DFT results

crystal & space group & system & method & remark & calculated optical gap E$_{opt}$ [eV] & experiment \\
\hline
weissbergite (thallium antimony sulfide) & P-1 & geometry from r2SCAN plus rVV10 nonlocal correlation & r2SCAN+rVV10 with independent particles and G0W0's gap, where absorption reaches 1 per μm & - & 2.35 & band gap = 1.67 eV (direct) \\
1T-ZrS2 & P-3m1 & on the r2SCAN+rVV10 structure & G0W0 and the Bethe-Salpeter equation, for the lowest exciton, which may be dark or indirect & estimated for the indirect exciton, with the direct one at 2.44 eV & 1.77 & band gap = 1.7 eV (1T) \\
russellite bismuth tungstate & - & with r2SCAN cell and atomic positions & G0W0 and the Bethe-Salpeter equation, for the lowest exciton, which may be dark or indirect & - & 3.33 & - \\
Sr-åkermanite (Sr2MgSi2O7) & P-421m & on the r2SCAN structure & r2SCAN with independent particles and HSE06's gap, where absorption reaches 1 per μm & by direct transitions alone, 0.58 eV above the indirect gap & 6.90 & optical gap = 7.29 eV (powder, 10 K, host exciton peak in synchrotron VUV excitation spectrum) \\
Na2CdSnS4 & C2 & on the r2SCAN+rVV10 structure & r2SCAN+rVV10 with independent particles and HSE06's gap, where absorption reaches 1 per μm & - & 3.05 & - \\
zinc-blende CdTe & F-43m & on the r2SCAN+rVV10 structure & r2SCAN+rVV10 with independent particles and G0W0's gap, where absorption reaches 1 per μm & - & 1.83 & band gap = 1.47 eV (zinc blende, 298 K) \\
scheelite-type calcium molybdate & - & with r2SCAN cell and atomic positions & G0W0 and the Bethe-Salpeter equation, for the lowest exciton, which may be dark or indirect & - & 4.33 & band gap = 3.79 eV (tetragonal scheelite, powder, UV-vis diffuse reflectance) \\
Sb5O7I & P21/c & on the r2SCAN+rVV10 structure & r2SCAN+rVV10 with independent particles and HSE06's gap, where absorption reaches 1 per μm & - & 3.73 & optical gap = 3.3 eV (2MC, single crystal, 298 K, optical absorption edge) \\